DFT (PBEsol) run on HfZrSiGe (Pm, monoclinic) finished: density of states within about 0.2 eV of the Fermi energy = 0.296 states/eV per atom
DFT-LDA run on Sb2Te3 (R-3m) finished: compression modulus = 43 GPa [observed: bulk modulus = 30.2 GPa (powder, high-pressure X-ray diffraction)]
DFT (PBE) run on Pt5NiGe2Si2 (Cm, monoclinic), under biaxial strain of -3% in the (001) plane (remark: doubtful: it includes the strain energy of another functional's geometry) finished: strain energy = 54.48 meV atom⁻¹
DFT (PBE) run on Fe2MnNi (P2/m, monoclinic), using the Fe2PtNi cell parameters finished: net spin moment = 2.32 μB per atom
DFT-LDA run on AlCl3 (C2/m, monoclinic) finished: hole conductivity effective mass (directional harmonic mean) = 1.506 m_0
DFT (PBE) run on GeSi3 (P3m1, trigonal), under biaxial strain of +1.5% in the (0001) plane finished: length of lattice vector a = 3.961 Å, cell parameter along the c axis = 6.419 Å, theoretical density = 2.986 g/cm3, average nearest-neighbor distance = 2.403 Å, smallest first-neighbour distance of germanium = 2.432 Å, largest Ge–ligand distance in the first coordination shell = 2.447 Å
DFT (PBE) run on WS2, two-dimensional (2D) nanosheet, +3.2% in-plane uniaxial strain perpendicular to the shortest lattice vector (remark: without LO-TO splitting) finished: highest-frequency Γ mode without LO–TO splitting = 419 1/cm
DFT-LDA run on AgCd (Pm-3m) finished: average volume per atom = 17.5 Å³ per atom [observed: volume = 18.46 Å³/atom (diffraction)]
GFN1-xTB (tight binding) run on Pt (Fm-3m, cubic) finished: average volume per atom = 17.3 Å³ per atom [observed: volume = 15.08 Å³/atom (diffraction)]
WC run on SnSb (P4/mmm, tetragonal), uniaxial strain ε = -0.75% along [110] finished: average volume per atom = 28.8 Å³ per atom [observed: unstrained SnSb (Fm-3m): volume = 28.79 Å³/atom (diffraction)]
DFT (PBEsol) run on MnP-type NiSi (Pnma, orthorhombic), pressurized to 5 GPa finished: largest Si–ligand distance in the first coordination shell = 2.636 Å, relative volume change = -2.578 %
GW (G₀W₀@PBE) run on Cs2PtCl6 (Fm-3m, cubic), uniaxial strain ε = +1.5% along [001] finished: calculated band gap = 4.47 eV [observed: unstrained Cs2PtCl6 (Fm-3m): optical gap = 2.16 eV (powder)]
PW91 run on L12 Fe3Pt (Pm-3m, cubic), pressurized to 3 GPa finished: net spin moment = 2.09 μB per atom [observed: Fe0.75Pt0.25 (Pm-3m) at ambient pressure: saturation moment per atom = 2.15 μB]
PBE+D3(BJ) run on NbMoS4 (P-6m2, hexagonal), pressurized to 0.5 GPa finished: average volume per atom = 17.8 Å³ per atom
DFT (PBEsol) run on rhombohedral BaTiO3 finished: compression modulus = 123 GPa [observed: bulk modulus = 124 GPa (rhombohedral perovskite, 175 K, high-pressure neutron powder diffraction)]
DFT (PBE) run on RbKLa2S4 (C2/m, monoclinic) finished: theoretical density = 3.634 g/cm3, average nearest-neighbor distance = 3.017 Å, length of lattice vector a = 15.26 Å, lattice parameter b = 4.312 Å, cell parameter along the c axis = 7.471 Å, interaxial angle β in the conventional cell = 99.34 °
DFT (PBE) run on V4InC3 (P6_3/mmc, hexagonal), under biaxial strain of +3% in the (0001) plane finished: length of lattice vector a = 3.050 Å, cell parameter along the c axis = 22.97 Å, theoretical density = 6.365 g/cm3, average nearest-neighbor distance = 2.173 Å, smallest first-neighbour distance of vanadium = 2.018 Å, largest V–ligand distance in the first coordination shell = 2.139 Å
DFT (PBE) run on Sr2MgWO6 (I4/m, tetragonal) finished: length of lattice vector a = 5.620 Å, cell parameter along the c axis = 8.046 Å, theoretical density = 6.264 g/cm3, average nearest-neighbor distance = 2.087 Å, smallest first-neighbour distance of tungsten = 1.934 Å, largest W–ligand distance in the first coordination shell = 1.936 Å [observed: a = 5.585, c = 7.946 Å (powder X-ray diffraction)]
PW91 run on AgCo2Al6 (P4/mmm, tetragonal), pressurized to 4 GPa finished: density of states within about 0.2 eV of the Fermi energy = 0.609 states/eV per atom
DFT (PBE) run on Si6GeSn5 (P3m1, trigonal), under biaxial strain of -3% in the (0001) plane finished: out-of-plane strain ε_⊥ for the (0001) orientation = 1.104 %
DFT (PBEsol) run on TaNb3N4 (Pmm2) finished: average volume per atom = 10.7 Å³ per atom
DFT (PBEsol) run on GeSb2Se4, two-dimensional (2D) nanosheet (remark: without LO-TO splitting) finished: highest-frequency Γ mode without LO–TO splitting = 220 1/cm
DFT (PBEsol) run on Hf5CN4 (R-3m), +3% biaxial strain in the (0001) plane, other dimensions held finished: calculated band gap = 0.00 eV
DFT (PBEsol) run on B4 ZnO finished: lowest optical phonon frequency at Γ (imaginary shown as negative) = 94.26 1/cm